DFT results

Ba2VO4 (I4/mmm) | r2SCAN+U+rVV10 | largest atomic magnetic moment: 0.77 Bohr magnetons | spontaneous magnetization: 0.00 T | energy change from FM to the most stable non-FM ordering: -54 meV per magnetic atom
BaLaCu4O8 (#47) | r²SCAN (remark: the magnetic order is undecided) | largest atomic magnetic moment: 0.33 Bohr magnetons | spontaneous magnetization: 0.06 T | modulus of the electron spin polarization P(E_F): 95 % | energy change from FM to the most stable non-FM ordering: 1 meV per magnetic atom
RbRhTe3 (#194) | r2SCAN+rVV10 | largest atomic magnetic moment: 0.16 Bohr magnetons | spontaneous magnetization: 0.04 T | modulus of the electron spin polarization P(E_F): 41 % | energy change from FM to the most stable non-FM ordering: 15 meV per magnetic atom
CdFeI4 (#82) | r2SCAN+rVV10 | largest atomic magnetic moment: 3.44 Bohr magnetons | spontaneous magnetization: 0.00 T | energy change from FM to the most stable non-FM ordering: -3 meV per magnetic atom
Ca2MnTeO6 (#148) | r2SCAN+U | largest atomic magnetic moment: 4.20 Bohr magnetons | spontaneous magnetization: 0.00 T | energy change from FM to the most stable non-FM ordering: -19 meV per magnetic atom
KNiO2 (#152) | r2SCAN+U | largest atomic magnetic moment: 1.75 Bohr magnetons | spontaneous magnetization: 0.00 T | energy change from FM to the most stable non-FM ordering: -354 meV per magnetic atom
Cs2CuO2 (#72) | r2SCAN+rVV10 (remark: the magnetic order is undecided) | largest atomic magnetic moment: 0.58 Bohr magnetons | spontaneous magnetization: 0.11 T | energy change from FM to the most stable non-FM ordering: 0.0 meV per magnetic atom
CsAgF5 (#129) | r²SCAN | largest atomic magnetic moment: 0.14 Bohr magnetons | spontaneous magnetization: 0.00 T | energy change from FM to the most stable non-FM ordering: -3 meV per magnetic atom
vanadium(III) oxyfluoride (VOF) (#40) | r2SCAN+rVV10 | largest atomic magnetic moment: 1.57 Bohr magnetons | spontaneous magnetization: 0.72 T | modulus of the electron spin polarization P(E_F): 100 % | energy change from FM to the most stable non-FM ordering: 54 meV per magnetic atom
LiPdRhF6 (#146) | GGA-PBE | largest atomic magnetic moment: 1.22 Bohr magnetons | spontaneous magnetization: 0.20 T | energy change from FM to the most stable non-FM ordering: 9 meV per magnetic atom
NaMoO2 (R-3m) | r²SCAN | largest atomic magnetic moment: 0.75 Bohr magnetons | spontaneous magnetization: 0.00 T | modulus of the electron spin polarization P(E_F): 0.0 % | energy change from FM to the most stable non-FM ordering: -29 meV per magnetic atom
Mn3Fe2RuAs3 (#38) | GGA-PBE | largest atomic magnetic moment: 3.17 Bohr magnetons | spontaneous magnetization: 1.21 T | modulus of the electron spin polarization P(E_F): 47 % | energy change from FM to the most stable non-FM ordering: 67 meV per magnetic atom
MnIrBe2 (Fm-3m) | r²SCAN | largest atomic magnetic moment: 3.35 Bohr magnetons | spontaneous magnetization: 0.00 T | modulus of the electron spin polarization P(E_F): 0.0 % | energy change from FM to the most stable non-FM ordering: -26.6 meV per magnetic atom
Li2MnO3 (P31m) | r2SCAN+U (remark: the magnetic order is undecided) | largest atomic magnetic moment: 2.60 Bohr magnetons | spontaneous magnetization: 0.65 T | energy change from FM to the most stable non-FM ordering: 0.4 meV per magnetic atom; vs experimental value: Li2MnO3 (C2/m): ordered moment 2.345 μB (for Mn, 6 K, neutron powder diffraction)
CrHf(BO3)2 (P-1) | r2SCAN+U | largest atomic magnetic moment: 3.21 Bohr magnetons | spontaneous magnetization: 0.00 T | energy change from FM to the most stable non-FM ordering: -1.1 meV per magnetic atom
MgFeNi2B2 (#171) | r²SCAN | largest atomic magnetic moment: 1.78 Bohr magnetons | spontaneous magnetization: 0.00 T | modulus of the electron spin polarization P(E_F): 0.0 % | energy change from FM to the most stable non-FM ordering: -18 meV per magnetic atom